First-principles data

According to r²SCAN, CuPb2As3 [Cc, #9] (-1.5% equibiaxial strain in (010)) has a density of states within about 0.4 eV of the Fermi level of 0.216 states/eV per atom, an energy relative to the unstrained cell of 3.885 meV/atom and a mean in-plane stress, positive in tension of -1.496 GPa.

According to HISS, Ti4ZnPd [Cmmm] has a calculated band gap of 0.00 eV.

As measured, Sc0.2Al0.8N (alloy, P63mc) has a band gap of 5.0 eV (film, absorption edge from spectroscopic ellipsometry). At the HSE level, ordered Sc0.2Al0.8N [I-4m2, #119] (uniaxial [100] strain of -1.5%) shows a calculated smallest direct gap of 3.760 eV.

At the optB88-vdW level, CaAuZn2Si [I4mm, #107] shows a density of states within about 0.2 eV of the Fermi level of 0.318 states/eV per atom.

According to HSE12+SOC, LuTaS4 [C2/c, #15] (uniaxial [001] strain of +1.5%) (remark: without LO-TO splitting) has a top optical phonon of 446 cm⁻¹.

According to GW (G₀W₀@r²SCAN), Zr3S2Se4 [P3m1, #156] has a calculated smallest direct gap of 1.869 eV.

According to GGA-PBEsol, ScCuIn [F-43m, #216] has a calculated band gap of 0.00 eV.

According to GGA-PBEsol, Ag2POF5 [Imm2, #44] has a lattice constant b of 7.696 Å, a density of 4.110 g/cm³ and a mean distance to the nearest neighbour of 1.755 Å.

According to GLLB-SC, ordered Mg0.75Hg0.25S [P-43m, #215] (uniaxial [001] strain of -0.75%) has a calculated smallest direct gap of 3.524 eV.

According to LDA (VWN), InNiSn [F-43m, #216] has a density of states within about 0.2 eV of the Fermi level of 0.393 states/eV per atom and a mean Fermi velocity of 8.811 10⁵ m/s.

At the rVV10 level, Li2HfCl6 [R-3, #148] (uniaxial [11-20] strain of -1%) shows an energy relative to the unstrained cell of 0.310 meV/atom and a uniaxial stress, positive in tension of -0.448 GPa.

At the HSE level, ZrAuIn [F-43m, #216] (-2.25% (111) biaxial strain, out-of-plane dimension fixed) shows a calculated smallest direct gap of 0.829 eV.